Computed values

## HgInAlTe$_{4}$ (I$\bar{4}$)
PBE+D3 results
remark: doubtful: it includes the strain energy of another functional's geometry
formation energy from the elements: -0.37 eV atom⁻¹

## MgAg$_{2}$ (C2/c)
optB88-vdW results
cell volume per atom: 18.4 Å3/atom

## Cd$_{2}$Zn$_{4}$S$_{3}$Te$_{3}$ (Cm)
r2SCAN results
smallest first-neighbour distance of tellurium: 2.595 angstrom
longest Te–neighbour distance in the first coordination sphere: 2.804 angstrom

## HfNb$_{4}$C$_{5}$ (R$\bar{3}$m), +2.4% (0001) biaxial strain
MACE-MPA-0 (machine-learned potential) results
cell volume per atom: 11.9 Å3/atom

## CsVBr3 (P63/mmc), +1.5% biaxial strain in the (10-10) plane
PBEsol results
remark: not the ground state
unit-cell parameter c: 6.481 angstrom
density ρ: 4.480 g/cm3
mean nearest-neighbour distance: 2.827 angstrom
smallest first-neighbour distance of cesium: 3.711 angstrom
longest Cs–neighbour distance in the first coordination sphere: 3.972 angstrom
strain along the (10$\bar{1}$0) plane normal: -0.803 %
measured: unstrained CsVBr3 (P63/mmc): a = 7.57, c = 6.32 Å (diffraction)

## Ba$_{3}$RuMn$_{2}$O$_{9}$ (R3m)
rSCAN results
remark: doubtful: it includes the strain energy of another functional's geometry
formation energy from the elements: -2.40 eV atom⁻¹

## NiCo$_{2}$TiAl$_{2}$ (P$\bar{4}$m2)
PBEsol results
cell volume per atom: 14.3 Å3/atom

## GeSi2O6 (C222), at 9 GPa
HSE06 results
theoretical bandgap energy: 6.77 eV

## AgCd$_{2}$FeTe$_{4}$ (Cm)
SevenNet-l3i5 (machine-learned potential) results
bulk elastic modulus: 28 GPa

## Zr$_{2}$CN (R$\bar{3}$m), at the lattice parameters of Ti$_{2}$CN
PBE results
mean density of states in a window of roughly ±0.2 eV centred on E$_{F}$: 0.210 states/eV per atom
⟨v$_{F}$⟩: 9.296 10⁵ m/s

## MgLi$_{6}$Zn (P4/mmm)
r2SCAN results
formation energy from the elements: -0.05 eV atom⁻¹

## Li$_{8}$TiO$_{6}$ (P6$_{3}$cm)
rigid-ion Morse (force field) results
cell volume per atom: 9.8 Å3/atom

## La$_{2}$YAlO$_{6}$ (P$\bar{6}$m2)
r2SCAN results
remark: doubtful
effective mass of electrons: 0.80 m_e

## Mn2Sn4O9F2 (C2/m)
PBE+U results
theoretical lowest unoccupied minus highest occupied band energy on the Brillouin-zone sampling grid (can exceed the band gap, 0 if smaller than 0.1 eV): 0.74 eV

## Li8SnO6 (P63cm)
MACE-MPA-0+D3(BJ) (machine-learned potential) results
formation energy from the elements: -2.03 eV atom⁻¹

## Fe$_{2}$GeSi (P2$_{1}$), under an applied pressure of 4.5 GPa
PBE results
cell volume per atom: 11.6 Å3/atom